Calculated properties

EuCu2Si2 [I4/mmm], at 16 GPa by PBEsol => magnetic moment per atom 1.3 Bohr magnetons per atom
delafossite ScCuO2 [R-3m] by SevenNet-0 (machine-learned potential) => K_0 131 GPa
ScWCr [Imma] by PBEsol => formation energy from the elements 0.1 eV per atom
Ba3SrNb2O9 [P-3m1] by r2SCAN => average volume per atom 16 Å³ per atom [experiment: Ba3SrNb2O9 (P63/mmc): volume 16.33 Å³/atom (diffraction)]
YRh2Si2 [I4/mmm] by PBEsol => electronic density of states near the Fermi level (within about 0.4 eV) 0.431 states/eV per atom, highest Gamma-point phonon wavenumber of the calculated cell 455.1 cm-1
BaAl4 [I4/mmm], +0.75% biaxial strain in the (001) plane by LDA => theoretical energy gap 0.0 eV
LaPdIn2Si [I4mm] by r2SCAN => unit cell dimension a 4.438 Å, unit cell dimension c 11.43 Å, ρ 7.420 g/cm3, avg. NN distance r_NN 2.656 Å, shortest Si nearest-neighbour distance 2.320 Å, maximum first-shell bond length around silicon 2.320 Å
BAl3P3As [P3m1] by r²SCAN+D3(BJ) => theoretical energy gap 0.8 eV
Sc4Hf2TlIn [P4/mmm] by HSE12s => average volume per atom 23 Å³ per atom
NbSn2Te3SSe2 [Cm] by optPBE-vdW => average volume per atom 31 Å³ per atom
TlTaF6 [R-3m] by HSE06+BSE => lowest direct exciton binding energy 3.416 eV, spectral position of the lowest-energy bright exciton 4.353 eV, photon energy at which the absorption coefficient reaches 10 μm⁻¹ 5.067 eV, optical reflectivity at a wavelength of 589 nm 6.673 %, refractive index n (λ = 589 nm) 1.697
KCd2Mg2As3 [R-3m] by MACE-MPA-0 (machine-learned potential) => frequency of the lowest Γ-point optical mode (negative values denote imaginary frequencies) 48.56 cm-1
Pt2Ge3 [P-3m1] by RPA@r²SCAN (remark: doubtful: it includes the strain energy of another functional's geometry) => formation energy from the elements -0.1 eV per atom
Zr5Zn4Al [P4/mmm] by r2SCAN => formation energy from the elements -0.3 eV per atom
Al4ZrGeO10 [Amm2] by LAK => effective mass of electrons 0.52 m0
α-diiron trioxide [R-3c], +3.38% shear strain between [11-20] and [0001] by MS-B86bl => electronic density of states near the Fermi level (within about 0.2 eV) 0.279 states/eV per atom, spin polarization around the Fermi energy -27.71 %, highest spin magnetic moment among all atomic sites 4.166 Bohr magnetons [experiment: unstrained Fe2O3 (α, corundum, R-3c): ordered moment 5 μB (for Fe)]